HgAg2O2 (space group P4_32_12); r²SCAN; r2SCAN electronic dielectric constant 7.29
ScAsS (space group Pnma); r²SCAN; r2SCAN electronic dielectric constant 14.52
GeSiO4 (space group P3121); r²SCAN; r2SCAN electronic dielectric constant 2.63
Sr6YRh(BO3)6 (space group R-3); r²SCAN; r2SCAN electronic dielectric constant 3.32
Zn2OS (space group I-42d); r²SCAN; r2SCAN electronic dielectric constant 5.16
Y2BaSe4 (space group Pnma); r²SCAN; r2SCAN electronic dielectric constant 6.11
alpha-Hg2MoO4 (space group C2/c); r²SCAN; r2SCAN electronic dielectric constant 6.17
bismuth triazide (space group P-1); r²SCAN; r2SCAN electronic dielectric constant 4.35
AgNaF4 (space group I4/mcm); r²SCAN; r2SCAN electronic dielectric constant 2.73
tin(IV) carbonate (space group Pa-3); r²SCAN; r2SCAN electronic dielectric constant 2.87
SnCu8Ge7O8N8 (space group Cm); r²SCAN; r2SCAN electronic dielectric constant 5.11
beta-zinc diphosphide (space group P2_1/c); r²SCAN; r2SCAN electronic dielectric constant 9.06
TiLa2O5 (space group Cmcm); r²SCAN; r2SCAN electronic dielectric constant 4.19
indium(III) selenide (space group P-3m1); r²SCAN; r2SCAN electronic dielectric constant 8.85; vs experimental value: In2Se3 (phase not stated): electronic permittivity = 9.53
AgSbS (space group Pnma); r²SCAN; r2SCAN electronic dielectric constant 11.07
3R-copper aluminum oxide; r²SCAN; r2SCAN electronic dielectric constant 5.25; vs experimental value: electronic permittivity = 5.1 (single crystal, in the basal plane, fit to refractive-index dispersion from interference fringes)